Computed values

We ran DFT (r2SCAN) on ZrNi4B4 (zirconium nickel boride) (space group P4_2/nmc, No. 137) and found that its mean atomic volume is 9.4 Å3/atom.

When YTiSb (yttrium titanium antimonide) (space group P4/nmm, No. 129) is calculated with DFT (r2SCAN), the mean atomic volume is 23.4 Å3/atom.

We ran DFT (r2SCAN) on Cs3RbZn2F9 (cesium rubidium zinc fluoride) (space group P-3m1, No. 164) and found that its mean atomic volume is 17.6 Å3/atom.

We ran DFT (r2SCAN) on intermetallic Mg3AuGa (space group C2/m, No. 12) and found that its mean atomic volume is 19.7 Å3/atom.

We ran DFT (r2SCAN) on BiScIn2O6 (space group R3) and found that its mean atomic volume is 13.3 Å3/atom.

We ran DFT (r2SCAN) on intermetallic TaNb2In (space group P4/mmm, No. 123) and found that its mean atomic volume is 18.8 Å3/atom.

In the lab, Pb3GeO5 (P21) shows a volume of 16.69 Å³/atom (diffraction). We ran DFT (r2SCAN) on Pb3GeO5 (space group P2_1, No. 4) and found that its mean atomic volume is 17.2 Å3/atom.

When intermetallic La6AgAu5 (space group Immm, No. 71) is calculated with DFT (r2SCAN), the mean atomic volume is 27.0 Å3/atom.

When AcZnSnH (actinium zinc tin hydride) (space group P3m1, No. 156) is calculated with DFT (r2SCAN), the mean atomic volume is 21.5 Å3/atom.

When CoMnCrO4 (cobalt manganese chromium oxide) (space group P4_122, No. 91) is calculated with r2SCAN+U, the mean atomic volume is 10.6 Å3/atom.

When TiRuPtAl (space group I-4m2) is calculated with DFT (r2SCAN), the mean atomic volume is 14.4 Å3/atom.

We ran r2SCAN+rVV10 on FrCl4 (francium chloride) (space group P1, No. 1) and found that its mean atomic volume is 34.0 Å3/atom.

When Pu7O12 (plutonium oxide) (space group R-3, No. 148) is calculated with r2SCAN+U, the mean atomic volume is 15.2 Å3/atom.

When intermetallic Ca3Sn2 (space group P4/mbm, No. 127) is calculated with DFT (r2SCAN), the mean atomic volume is 31.5 Å3/atom.

We ran DFT (r2SCAN) on CeAl2Ge2 (space group P-3m1) and found that its mean atomic volume is 22.0 Å3/atom.

When intermetallic Ba4IrAu (space group C2/c, No. 15) is calculated with r2SCAN+rVV10, the mean atomic volume is 43.9 Å3/atom.

We ran DFT (r2SCAN) on intermetallic SrIrSn (space group C2/m, No. 12) and found that its mean atomic volume is 26.4 Å3/atom.

When Sc2SnGe (space group P21/m) is calculated with DFT (r2SCAN), the mean atomic volume is 21.4 Å3/atom.

We ran r2SCAN+rVV10 on PSeBr (space group P2_1/c, No. 14) and found that its mean atomic volume is 27.6 Å3/atom.

We ran DFT (r2SCAN) on Bi3AlMo2O12 (bismuth aluminum molybdenum oxide) (space group C2/c, No. 15) and found that its mean atomic volume is 13.6 Å3/atom.

We ran DFT (r2SCAN) on Hf2TiNiRh2Al3 (space group Amm2, No. 38) and found that its mean atomic volume is 15.8 Å3/atom.

When YPdPt4 (space group F-43m) is calculated with DFT (r2SCAN), the mean atomic volume is 17.4 Å3/atom.

When LaY5Te6 (lanthanum yttrium telluride) (space group C2/m, No. 12) is calculated with r2SCAN+rVV10, the mean atomic volume is 29.7 Å3/atom.

We ran DFT (r2SCAN) on intermetallic Sr2RhCu6Zn (space group C2/m, No. 12) and found that its mean atomic volume is 18.5 Å3/atom.

We ran DFT (r2SCAN) on Mn2Ir5SiB2 (space group P4/mbm, No. 127) and found that its mean atomic volume is 12.5 Å3/atom.

We ran DFT (r2SCAN) on intermetallic Hf2CrNi9 (space group P4/mmm, No. 123) and found that its mean atomic volume is 12.1 Å3/atom.

When C14H8N6Ni2 (space group C2/c, No. 15) is calculated with r2SCAN+rVV10, the mean atomic volume is 10.5 Å3/atom.

We ran r2SCAN+rVV10 on Na3Tl3SnI8 (sodium thallium tin iodide) (space group R-3m, No. 166) and found that its mean atomic volume is 39.2 Å3/atom.

We ran DFT (r2SCAN) on K2(OH)Br (space group P21/m) and found that its mean atomic volume is 22.9 Å3/atom.

We ran r2SCAN+U+rVV10 on Cu2MnBr8 (space group P-1) and found that its mean atomic volume is 27.4 Å3/atom.

When Rb3La3NpS8 (rubidium lanthanum neptunium sulfide) (space group R-3m, No. 166) is calculated with r2SCAN+rVV10, the mean atomic volume is 31.7 Å3/atom.

We ran r2SCAN+U+rVV10 on RbCdMnBr5 (rubidium cadmium manganese bromide) (space group C2/c, No. 15) and found that its mean atomic volume is 32.9 Å3/atom.